DFT results

| compound | space group | system | theory | remark | result | expt. |
|---|---|---|---|---|---|---|
| orthorhombic BN | Fmm2 | biaxial ε∥ = -3%, (010) plane | rev-vdW-DF2 | - | V/N 8.4 Å³/atom | unstrained BN (F-43m): volume = 5.91 Å³/atom (diffraction) |
| tetragonal H2Hf | - | biaxial ε∥ = -0.8%, (001) plane | PBEsol | - | a 3.438 Å; cell parameter along the c axis 4.278 Å; theoretical density 11.85 g/cm³; average nearest-neighbor distance ⟨dNN⟩ 2.025 Å; minimum distance from H to its nearest neighbors 2.025 Å; d_max from H to its first coordination shell 2.139 Å | unstrained H2Hf (I4/mmm): a = 3.478, c = 4.361 Å (diffraction), density = 11.4 g/cm³ |
| trigonal As2SZr2 | P-3m1 | - | WC | - | average electron effective mass 0.48 m0 | - |
| Sn3PbTe4 | Pm-3m | - | PBEsol | - | theoretical density 7.085 g/cm³; average nearest-neighbor distance ⟨dNN⟩ 3.157 Å; a 6.313 Å; mean Pb–neighbor distance (6 nearest neighbors) 3.157 Å; mean Sn–neighbor distance (6 nearest neighbors) 3.157 Å | - |
| AlBN2 | R3m | +0.8% biaxial strain in the (0001) plane | optB88-vdW | - | strain energy 1.805 meV atom⁻¹; average of the two in-plane principal stresses (tension taken as positive) 4.298 GPa | - |
| δ-WN | P-6m2 | - | PBE | - | ΘD (elastic) 488.3 K | - |
| antifluorite K2Te | - | - | PBEsol | - | ΔEf -1.00 eV/atom | - |
| AlB2-type ZrB2 | P6/mmm | - | PW91 | - | DOS within ~0.2 eV of EF 0.101 states/eV per atom | - |
| B2NAs | P-4m2 | - | PBE | - | ΔEf 0.11 eV/atom | - |
| kotulskite (PdTe) | P6_3/mmc | 2 GPa | rev-vdW-DF2 | without LO-TO splitting | ω_max(Γ) 174 cm^-1 | - |
| cubic S3SeZn4 | P-43m | - | PBE | - | alloy formation enthalpy from the F-43m parent compounds ZnSe and ZnS 8.034 meV atom⁻¹ | - |
| trigonal As2SrZn2 | P-3m1 | - | PBEsol | - | V/N 21.9 Å³/atom | - |
| white tin (Sn) | - | 8 GPa | PBEsol | - | phonon-induced electrical resistivity parallel to the basal plane at room temperature 5.283 uOhm cm; e-ph resistivity at room temperature (I ∥ c) 7.814 uOhm cm; total EPC strength λ 0.532; electron mean free path (EMFP) at room temperature 14.79 nm | Sn (I41/amd): resistivity = 9.01 μΩ cm (in the basal plane, at 273 K, on a single crystal); Sn (I41/amd) at ambient pressure: electron–phonon coupling constant = 0.7 (crystalline state); Sn (white tin, I41/amd) at ambient pressure: resistivity = 13.08 μΩ cm (single crystal, along c, 273 K) |
| orthorhombic Cu2TaTi | Pmmm | - | PBEsol | - | V/N 14.1 Å³/atom | - |
| Mg3ZnO4 | Pm-3m | -2% biaxial strain in the (001) plane | PBE | doubtful | orientationally averaged effective hole mass (harmonic average) 0.896 m0 | - |
| tetragonal NNbTa | P4/nmm | - | PBEsol | - | lowest zone-center optical phonon frequency (negative if imaginary) 99.96 cm^-1; phonon-induced electrical resistivity parallel to the basal plane at room temperature 19.19 uOhm cm; e-ph resistivity at room temperature (I ∥ c) 79.15 uOhm cm; total EPC strength λ 0.618; electron mean free path (EMFP) at room temperature 3.982 nm | - |
| tetragonal PbSe2Sn | P4/mmm | - | PBEsol | - | ΘD (elastic) 222.4 K | - |
| NbRuSb half-Heusler | - | - | r2SCAN | - | theoretical energy gap 0.53 eV | - |
| GaBP2 | R3m | +3.6% shear strain between [0001] and [1-100] | PET-OMAD-S (machine-learned potential) | - | strain energy 3.572 meV atom⁻¹; shear stress τ 2.028 GPa | - |
| defect chalcopyrite Al2HgTe4 | - | - | PET-MAD-S 1.6 (machine-learned potential) | - | compression modulus 30 GPa | - |
| antiperovskite BiCa3N | - | - | PBEsol | - | average electron effective mass 0.12 m0 | - |
| tetragonal AlGaIn2Sb4 | P-42m | - | PBEsol | doubtful: the gap is so narrow that the bands may be crossed or inverted | theoretical energy gap 0.05 eV | - |
| B6P | R-3m | - | PBEsol | - | lowest zone-center optical phonon frequency (negative if imaginary) 323.9 cm^-1; orientation-averaged phonon thermal conductivity at room temperature 195.2 W/mK; in-plane (⊥ c) lattice thermal conductivity at room temperature 203.3 W/mK; c-axis lattice thermal conductivity at room temperature 179.1 W/mK; isotropic average of the lattice thermal conductivity tensor at room temperature in the absence of isotopic disorder 219.0 W/mK | thermal conductivity = 38 W/(m K) (boron carbide type, polycrystal, 300 K) |
| YAlN2 | P3m1 | - | PET-OMAD-S (machine-learned potential) | - | ΔEf -1.32 eV/atom | - |